cuprite (Cu₂O)
functional: RPBE+D3
ν_VRH: 0.474
longitudinal acoustic velocity (polycrystalline average): 4.275 km/s
shear sound speed (polycrystalline): 0.952 km/s
θD from the mean sound velocity: 135.8 K
experimental value: Poisson's ratio = 0.454 (single crystal, ultrasonic), longitudinal speed of sound = 4.5 km/s (single crystal), Debye temperature = 187.8 K (cubic, single crystal, 293 K, from elastic constants, from Hill average of single-crystal elastic constants, ultrasonic pulse)